compound; space group; case; method; remark; maximum zone-center phonon frequency (no LO-TO splitting) [cm-1]; measured
CaAgMgSi2; I-4m2, #119; -; MACE-MPA-0 (machine-learned potential); without LO-TO splitting; 416; -
Ge4SSeTe2; R3m; -; PET-MAD-S 1.6 (machine-learned potential); without LO-TO splitting; 243; -
ZrMg2Ga; I4/mmm, #139; -; HSEsol; without LO-TO splitting; 316; -
ordered HgSn0.5Si0.5As2; I-4, #82; -; PBEsol; without LO-TO splitting; 357; -
Ir4Mg4AlB; C2/m; -; PBEsol; without LO-TO splitting; 712; -
CdZn3SeTe3; R3m; at 8 GPa; r2SCAN+D4; without LO-TO splitting; 258; -
Ru4PdSi5; P4/mmm, #123; -; PET-MAD-S 1.6 (machine-learned potential); without LO-TO splitting; 439; -
Au2SnSb; R-3m; -; optB88-vdW; without LO-TO splitting; 102; -
InAl3N2As2; P3m1; at 20 GPa; PET-MAD-S 1.6 (machine-learned potential); without LO-TO splitting; 816; -
Cd3ZnSe4; P-4m2; -; PET-MAD-S 1.6 (machine-learned potential); without LO-TO splitting; 210; -
FrLaO2; P6_3/mmc, #194; -; r2SCAN+D3(BJ)-ATM; without LO-TO splitting; 428; -
ordered In0.4Al0.6Sb; I-4m2, #119; at 1 GPa; CAM-B3LYP; without LO-TO splitting; 347; -
W2IrNi; Pmm2, #25; +3% uniaxial strain along [100]; PBEsol; without LO-TO splitting; 228; -
ZnPSeS2; C2/m, #12; -; rVV10; without LO-TO splitting; 523; -
CaRhGa3; I4mm, #107; -; PBEsol; without LO-TO splitting; 249; -
NiRh2; I4/mmm; -; HSE06; without LO-TO splitting; 268; -
In3Al2N4As; R3m, #160; -1% biaxial strain in the (10-10) plane; PET-OMat-S (machine-learned potential); without LO-TO splitting; 734; -
MgHgZnSe3; P3m1, #156; -3% biaxial strain in the (11-20) plane, other dimensions held; PBEsol; without LO-TO splitting; 317; -
Ni5Pb; Cmmm; -; SevenNet-l3i5 (machine-learned potential); without LO-TO splitting; 250; -
rutile SnO2; P42/mnm; -3% biaxial strain in the (110) plane; r2SCAN; without LO-TO splitting; 843; unstrained SnO2 (rutile, P42/mnm): highest zone-centre phonon = 782 cm⁻¹ (single crystal, B2g)
ordered Sn0.5Ge0.5S0.5Se1.5; P3m1, #156; -; rVV10; "doubtful: differences from other cells or methods may come from unequal k-meshes, smearings or other settings; without LO-TO splitting"; 297; -
ordered CdS0.8Te0.2; R3m, #160; -; PBEsol; without LO-TO splitting; 291; -
Ca2MgBiAs; Cmc2_1, #36; -; PET-OMAD-S (machine-learned potential); without LO-TO splitting; 277; -
B2PSb; R3m, #160; +3% biaxial strain in the (0001) plane; r2SCAN; without LO-TO splitting; 747; -
MgSiO3; C2/m; +2.4% biaxial strain in the (001) plane; r2SCAN; without LO-TO splitting; 1034; unstrained MgSiO3 (R-3): highest zone-centre phonon = 802 cm⁻¹ (powder, 293 K, Raman spectroscopy)
BaAsO3; Fm-3m; -; PBEsol; without LO-TO splitting; 555; -
Ti3Ge; Pm-3m; -; PBEsol; without LO-TO splitting; 245; -
InAl4P3As2; Imm2; -; PBEsol; without LO-TO splitting; 438; -
Hg3Mg3S5Te; P3m1, #156; -; MACE-MPA-0 (machine-learned potential); without LO-TO splitting; 355; -
In7Sn2; P-31m, #162; -; HSE12s; without LO-TO splitting; 105; -
diplatinum silicide; I4/mmm, #139; +1.2% biaxial strain in the (100) plane; HSE12; without LO-TO splitting; 327; -
NaAg2InCl6; R3; -; r2SCAN; without LO-TO splitting; 273; -